Computed values

* WMoTe<sub>4</sub> [P-6m2], under biaxial strain of +0.5% in the (0001) plane: LDA+SOC calculated band gap 0.5 eV
* β-copper(I) chloride: GW (G0W0 from LDA) calculated band gap 1.5 eV; vs measured: CuCl (F-43m): band gap = 3.3 eV
* YNbO4 [P-4m2]: B3LYP calculated band gap 3.5 eV; vs measured: YNbO4 (C2/c): optical gap = 4.4 eV (luminescence excitation spectrum)
* NbMoSe<sub>4</sub>, 2D sheet, -1.6% in-plane biaxial strain: DFT-r2SCAN calculated band gap 0.0 eV
* TaNb<sub>2</sub>WC<sub>2</sub> [P3m1], under biaxial strain of -2% in the (0001) plane: DFT-PBE calculated band gap 0.0 eV
* θ-CuGa<sub>2</sub> [P4/mmm], under biaxial strain of -0.75% in the (001) plane: vdW-DF-cx calculated band gap 0.0 eV
* Sc2InGaN4 [Cmmm]: GW (G0W0 from PBE) calculated band gap 0.8 eV
* GaAl3O6 [Cm], -2% biaxial strain in the (100) plane: DFT (LDA) calculated band gap 3.7 eV; vs measured: GaAl3O6 (alloy, R-3c): band gap = 7.88 eV (film, XPS energy-loss onset)
* Ga3AlAs3Sb [Cm], -1.6% uniaxial strain along [001]: DFT-r2SCAN calculated band gap 0.9 eV
* TiGe<sub>3</sub>O<sub>8</sub> [Cmmm], in the TiSi<sub>3</sub>O<sub>8</sub> lattice: DFT-PBE calculated band gap 2.1 eV
* Ta2O5 [Pmm2], +1.5% shear strain between [001] and [100]: HSE06@PBE calculated band gap 3.9 eV; vs measured: unstrained Ta2O5 (Amm2): band gap = 4.0 eV (powder, diffuse reflectance)
* SnSi4Ge5 [I-4], +1.6% uniaxial strain along [001]: DFT-r2SCAN calculated band gap 0.7 eV
* potassium tungstate (K<sub>2</sub>WO<sub>4</sub>) [C2/m], (001) plane strained biaxially by +1.6%, remaining dimensions unchanged: PBE0@PBE calculated band gap 6.9 eV
* rocksalt strontium oxide, external pressure of 20 GPa: GW (G0W0 from LDA) calculated band gap 5.2 eV; vs measured: SrO (Fm-3m) at ambient pressure: band gap = 5.8 eV
* CdHgSe<sub>2</sub> [P-4m2]: DFT (LDA) calculated band gap 0.0 eV
* In4Se3S [P3m1], -1% biaxial strain in the (0001) plane: DFT-HSE06 calculated band gap 1.4 eV
* wurtzite gallium nitride: GW (G0W0 from PBE) calculated band gap 2.8 eV; vs measured: band gap = 3.39 eV (bulk)
* K2Zn3N2Te [P6/mmm], at 0.5 GPa: BLYP calculated band gap 0.6 eV
* VNbN<sub>2</sub> [Pmm2]: WC calculated band gap 0.0 eV
* MgZnO<sub>2</sub> [Pmn2<sub>1</sub>]: DFT-r2SCAN calculated band gap 2.3 eV; vs measured: Mg0.5Zn0.5O (alloy): band gap = 4.5 eV (film)
* Ti2HfCN2 [Immm], at 8 GPa: vdW-DF-C09 calculated band gap 0.0 eV
* SrCaZrTiO<sub>6</sub> [P-42c], -1% axial strain in the [001] direction: DFT (LDA) calculated band gap 2.8 eV
* RbAsF6 [R-3]: PBE0 calculated band gap 8.1 eV
* GeBi<sub>4</sub>Te<sub>7</sub> [P-3m1], under biaxial strain of -0.5% in the (0001) plane: HSE06@PBE calculated band gap 0.7 eV; vs measured: unstrained GeBi4Te7 (layered, alternating Bi2Te3 quintuple and GeBi2Te4 septuple layers, PbBi4Te7 type, P-3m1): band gap = 0.17 eV (single crystal, 23 K, ARPES)
* ScPb<sub>2</sub>TaO<sub>6</sub> [Pmm2], +1% axial strain in the [001] direction: HSEsol calculated band gap 3.6 eV
* Pb5STe4 [I4/mmm], at 3 GPa: HSEsol calculated band gap 0.4 eV
* Sr<sub>2</sub>TiPbO<sub>6</sub> [I4/m]: GW (G0W0 from PBE) calculated band gap 2.6 eV
* Pb<sub>5</sub>SeTe<sub>4</sub> [R-3m], [11-20] axis strained by -4.5%, remaining dimensions unchanged: DFT-PBEsol (remark: doubtful: the gap is so narrow that the bands may be crossed or inverted) calculated band gap 0.1 eV
* magnesium germanium nitride (MgGeN<sub>2</sub>) [R-3m]: HSE06@PBE calculated band gap 3.6 eV; vs measured: MgGeN2 (Pna21): band gap = 4.28 eV (film, optical transmittance)
* gamma-silicon nitride [Fd-3m]: DFT-PBE calculated band gap 3.4 eV; vs measured: band gap = 5.05 eV (γ, spinel)
* AlBAs2 [P-4m2]: PBE+D3(BJ) calculated band gap 0.7 eV
* cubic perovskite lanthanum aluminate, under biaxial strain of +2% in the (111) plane: PBE+D4 calculated band gap 3.4 eV; vs measured: unstrained LaAlO3 (perovskite): band gap = 5.6 eV (d-state bandgap)